Calculated properties

Task: estimate the r²SCAN ΔSCF with a full core hole result for HO–Si–S–Si–NH2 dimers.
Answer: core-level shift (CLS) of O 1s -1.25 eV, core-level shift (CLS) of N 1s 0.33 eV, Si 2p chemical shift for the left atom 1.14 eV and Si 2p CLS (right atom) 1.31 eV

Q: What does evGW0 give for MgGa2O4 [R3m]?
A: The calculated energy gap is 5.54 eV.

Q: What does RPBE give for the (1 1 1) surface of Mg4Rh7P6 [Im-3m]?
A: The DFT-RPBE adsorption energy E_ads of C is 3.50 eV.

Q: What does r2SCAN meta-GGA give for Pb3ZnSnGe4O14 [C2]?
A: The calculated energy gap is 2.92 eV.

Q: What does r2SCAN meta-GGA give for BeGa2O4 [P21/m]?
A: The density ρ is 4.49 g/cc, the E_hull (compound itself excluded from the hull) is 55 meV atom⁻¹ and the atomisation energy per atom is 5.26 eV/atom.

Q: What does DFT (PBEsol) give for ScNi3Ru3P4 [Pm]?
A: The formation energy is -0.79 eV/atom.

Q: What does r2SCAN meta-GGA give for LaPd2In [P63/mmc]?
A: The formation energy is -0.85 eV/atom.

Q: What does r2SCAN meta-GGA give for Sc2CF2 [P-3m1]?
A: The formation energy is -2.70 eV/atom.

Q: What does r2SCAN meta-GGA give for Ti3Nb2Si3 [P63/mcm]?
A: The density ρ is 5.36 g/cc, the E_hull (compound itself excluded from the hull) is 80 meV atom⁻¹, the atomisation energy per atom is 5.84 eV/atom and the DOS(EF) is 0.68 per eV per atom.

Q: What does r2SCAN meta-GGA give for Sr2Be2TiO6 [R-3m]?
A: The volume per atom is 11.4 Å^3/atom.

Task: estimate the r2SCAN meta-GGA result for CaBiO2I [Cmcm].
Answer: clamped-ion permittivity ε∞ computed with the r2SCAN functional 4.75

Experimentally, InTe (Fm-3m) has a volume of 29.22 Å³/atom (diffraction).
Task: estimate the DFT (PBE) result for InTe [Fm-3m].
Answer: volume per atom 31.1 Å^3/atom

Q: What does r2SCAN meta-GGA give for CeIr2B2 [Fddd] (remark: the magnetic order is undecided)?
A: The net magnetization is 0.22 Bohr magnetons per atom.

Task: estimate the PET-OMat, in a cluster expansion on structures that the potential relaxed and DFT didn't result for DyZrGa6 [Fm-3m] (pair: Dy Zr).
Answer: antisite concentration at 1000 K from a cluster expansion fitted to a machine-learned potential 50 % and ordering energy from an MLIP-based cluster expansion -9 meV atom⁻¹

Task: estimate the PBEsol ΔSCF result for SrLaBrF4 [R3m].
Answer: Stokes shift of Ce(III) luminescence 0.44 eV and E_CBM − E(Ce³⁺ 5d) 1.09 eV

Task: estimate the HSE06 hybrid DFT result for NdSeF [P4/nmm] (remark: 4f levels left out).
Answer: calculated smallest direct gap 1.74 eV

Task: estimate the r2SCAN meta-GGA result for Ni5Al3Si7 [Cmmm].
Answer: density ρ 4.76 g/cc, E_hull (compound itself excluded from the hull) 38 meV atom⁻¹, atomisation energy per atom 4.90 eV/atom and DOS(EF) 0.15 per eV per atom

Q: What does r2SCAN meta-GGA give for the (1 1 0) surface of AcAuTl [F-43m]?
A: The γ_surf is 0.75 J m-2.

Q: What does our DFT code (PBEsol) give for Si: the Si(001) surface with 1 C, 2 O and 3 H added, structure cb890e?
A: The E_rel (start = 0) is 0.73 eV.

Task: estimate the r2SCAN meta-GGA result for YAgO2 [R-3m].
Answer: density ρ 5.76 g/cc, E_hull (compound itself excluded from the hull) -6 meV atom⁻¹ and atomisation energy per atom 5.65 eV/atom

Q: What does VASP (PBEsol) give for mercury-doped AlAs containing 50 mol% GaAs, with a dopant concentration of 10^20.1 cm⁻³, grown at 900 °C and anion share 0.75 (remark: in holes, at the solubility limit)?
A: The common logarithm of the doping limit per cubic centimetre is 18.45.

Task: estimate the r2SCAN meta-GGA result for HfO2: monoclinic HfO2 with 2 Al and 2 H added, and 2 Hf and 1 O removed, in charge state +2, structure ff20cb.
Answer: E_rel (start = 0) -1.02 eV

Q: What does r2SCAN meta-GGA give for Ir3In2Ga2 [P4/mmm]?
A: The K0 is 172 GPa.

Task: estimate the r2SCAN meta-GGA result for Sc2Co3Si5 [P4/mnc] (remark: the magnetic order is undecided).
Answer: maximum local moment m_max 0.40 Bohr magnetons, magnetization 0.00 T, Fermi-level spin polarization magnitude 0.0 % and energetic preference for ferromagnetism over the lowest-lying alternative ordering -2 meV per magnetic atom